Computed values

According to PET-MAD-S 1.6 (machine-learned potential), NbP [No. 109] has an atomic volume of 16.0 A^3/atom. According to DFT (PBEsol), PtTe [No. 166] has an atomic volume of 22.5 A^3/atom. Experiment gives it a volume of 22.65 Å³/atom (diffraction).